{"compound": "MgNbNi2", "space_group": "P4/mmm, #123", "method": "SevenNet-0 (machine-learned potential)", "bulk modulus [GPa]": 163}
{"compound": "AsBi2Lu4P", "space_group": "P2/m, #10", "method": "PBEsol", "elastic Debye temperature [K]": 234.4}
{"compound": "Au2S4SiZn", "space_group": "I-42m, #121", "method": "vdW-DF2", "lowest optical phonon at the zone centre (negative if imaginary) [cm⁻¹]": -69.03}
{"compound": "Zn2PN3", "space_group": "Cmc21", "system": "+2% biaxial strain in the (010) plane", "method": "SevenNet-0+D3(BJ) (machine-learned potential)", "energy relative to the unstrained cell [meV/atom]": 7.823, "mean in-plane stress, positive in tension [GPa]": 5.877}
{"compound": "CaIn2P2", "space_group": "R-3m, #166", "method": "PET-OMAD-S (machine-learned potential)", "bulk modulus [GPa]": 56}
{"compound": "CuKTe", "space_group": "Cmcm, #63", "method": "LDA", "energy of formation [eV per atom]": -0.39}
{"compound": "LiCaRuGa3", "space_group": "R3m", "system": "-1.5% biaxial strain in the (0001) plane", "method": "HISS+SOC", "volume [Å³ per atom]": 17.1}
{"compound": "Sn2Ge5C", "space_group": "Cmm2", "system": "+0.8% biaxial strain in the (100) plane", "method": "r2SCAN", "lattice constant a [Å]": 7.866, "lattice constant b [Å]": 8.063, "lattice constant c [Å]": 5.713, "density [g/cm³]": 5.614, "mean distance to the nearest neighbour [Å]": 2.305, "shortest distance from Ge to its first shell of neighbours [Å]": 2.135}
{"compound": "Pb2S3TeZn2", "space_group": "Pm, #6", "method": "PBEsol", "hole mass (harmonic mean over directions) [m_e]": 0.790, "shear modulus (Hill average) [GPa]": 13.55, "Young's modulus (Hill average) [GPa]": 37.04, "Poisson's ratio (Hill average)": 0.367, "longitudinal speed of sound in a polycrystal [km/s]": 3.218}
{"compound": "BiNb2Ta3", "space_group": "Cmmm, #65", "method": "r²SCAN+D3(BJ)-ATM", "volume [Å³ per atom]": 18.8}
{"compound": "SrCaCu2", "space_group": "Fm-3m", "method": "r2SCAN", "resistivity at 300 K [μΩ cm]": 18.4}
{"compound": "MoSiV2", "space_group": "P4_2/mmc, #131", "method": "r2SCAN", "resistivity at 300 K [μΩ cm]": 65.7}
{"compound": "Al4Sn", "space_group": "I4/m, #87", "method": "MACE-MPA-0 (machine-learned potential)", "elastic constant C44 [GPa]": 23.07, "Poisson's ratio (Hill average)": 0.374, "longitudinal speed of sound in a polycrystal [km/s]": 4.563, "transverse speed of sound in a polycrystal [km/s]": 2.044, "elastic Debye temperature [K]": 259.9}
{"compound": "CdGaInSe2Te2", "space_group": "C2, #5", "system": "+2.4% strain along [001], no Poisson relaxation", "method": "TASK", "calculated band gap [eV]": 2.03}
{"compound": "Po3SSr4", "space_group": "Pm-3m, #221", "method": "r2SCAN", "remark": "doubtful: the cell and its end members may not have kept one structure", "energy of mixing from SrPo and SrS in the Fm-3m structure [meV/atom]": 101.9}
{"compound": "chalcopyrite magnesium silicon arsenide", "system": "[001], [100] shear strain component = +1.8%", "method": "r2SCAN", "calculated band gap [eV]": 1.50, "expt.": "unstrained MgSiAs2 (I-42d): band gap = 1.83 eV"}
{"compound": "Cu4Sb", "space_group": "I4/m, #87", "method": "HSE06", "energy of formation [eV per atom]": 0.01}
{"compound": "Ga3Ge3S2Sb3Se", "space_group": "P31m, #157", "method": "r²SCAN+D3(BJ)-ATM", "remark": "doubtful", "hole mass (harmonic mean over directions) [m_e]": 0.257}
{"compound": "AlFe4GaZr4", "space_group": "C2/m, #12", "method": "SevenNet-l3i5 (machine-learned potential)", "volume [Å³ per atom]": 16.2}
{"compound": "MgHg2SeTe2", "space_group": "P3m1", "method": "r2SCAN", "volume [Å³ per atom]": 32.9}
{"compound": "O8PtSe2", "space_group": "C2/m, #12", "method": "optB88-vdW", "mean electron mass [electron masses]": 1.81}
{"compound": "AsGa2In2Sb3", "space_group": "Cm, #8", "system": "under 3 GPa pressure", "method": "r2SCAN", "remark": "without LO-TO splitting", "top optical phonon [cm⁻¹]": 255}
{"compound": "Co2NbZr2", "space_group": "Immm, #71", "method": "PET-OMat-S (machine-learned potential)", "volume [Å³ per atom]": 17.1}
{"compound": "B5Ga2N6P", "space_group": "R3m, #160", "method": "HSE06", "volume [Å³ per atom]": 8.2}
{"compound": "Gd5In", "space_group": "P4/mmm, #123", "method": "SevenNet-0 (machine-learned potential)", "remark": "without LO-TO splitting", "top optical phonon [cm⁻¹]": 93}
{"compound": "CsH2RbTe2", "space_group": "Pm, #6", "method": "PBEsol", "remark": "without LO-TO splitting", "top optical phonon [cm⁻¹]": 2000}
{"compound": "CdN2Si", "space_group": "I-4m2, #119", "method": "PBEsol", "energy of formation [eV per atom]": 0.46}
{"compound": "orthorhombic beryllium silicon nitride", "space_group": "Pna2_1, #33", "system": "ε_biax = -1.6% in the (001) plane", "method": "EV93", "calculated band gap [eV]": 5.43}
{"compound": "Ga3InSTe3", "space_group": "P3m1, #156", "method": "GLLB-SC", "calculated smallest direct gap [eV]": 1.187}
{"compound": "InO2Sc", "space_group": "R-3m, #166", "method": "SCAN", "remark": "doubtful: it includes the strain energy of another functional's geometry", "energy of formation [eV per atom]": -1.90}
{"compound": "HfRu2Sb", "space_group": "P4/mmm, #123", "method": "PBEsol", "elastic Debye temperature [K]": 342.2}
{"compound": "GaHfZnZr", "space_group": "F222, #22", "method": "WC", "calculated band gap [eV]": 0.00}